Simulation summary

Crystal & Symmetry & Case & experimental value & Functional & Result \\
\hline
RuCoSn2 & P6/mmm, No. 191 & - & - & DFT (LDA) & calculated bandgap energy 0.00 eV \\
α-tungsten trioxide & P4/ncc, No. 130 & - & volume = 13.74 Å³/atom (diffraction) & PET-OMAD-S (machine-learned potential) & atomic volume 13.7 Å³ per atom \\
WGeSi & I4mm, No. 107 & under 6 GPa pressure & - & DFT (LDA) & near-Fermi-level density of states (DOS, window half-width ≈ 0.2 eV) 0.146 states/eV per atom \\
InAl2As3 & C222, No. 21 & uniaxial strain ε = +0.8% along [010] & - & MACE-MPA-0+D3(BJ) (machine-learned potential) & atomic volume 24.5 Å³ per atom \\
AlGaP2 & P3m1 & -2% biaxial strain in the (0001) plane & - & DFT-PBE & strain component in the direction normal to (0001) 0.895 % \\
Nb2Ti3W3N8 & P3m1, No. 156 & under biaxial strain of +3% in the (0001) plane & - & DFT (r2SCAN) & atomic volume 10.7 Å³ per atom \\
Na8Al3InPb4 & P-6m2, No. 187 & - & - & PET-MAD-S 1.6 (machine-learned potential) & C11 33.10 GPa; C12 35.47 GPa; C13 8.15 GPa; C33 33.47 GPa; C44 9.80 GPa \\
Si4C & C2/m, No. 12 & under 3 GPa pressure & - & GFN1-xTB (tight binding) & atomic volume 17.1 Å³ per atom \\
Nb4VN5 & I4/mmm, No. 139 & - & - & DFT-PBEsol & total magnetic moment per atom 0.13 μB per atom \\
Ga8Se5S3 & P3m1 & - & - & PET-OMat-S+D3(BJ) (machine-learned potential) & ΔEf -0.61 eV/atom \\
LiCrTiO4 & Imma & - & - & rigid-ion Morse (force field) & lowest zone-center optical phonon frequency (negative if imaginary) 128.7 1/cm \\
BaPt2S3 & P41212, No. 92 & - & - & DFT-PBE & calculated bandgap energy 0.96 eV \\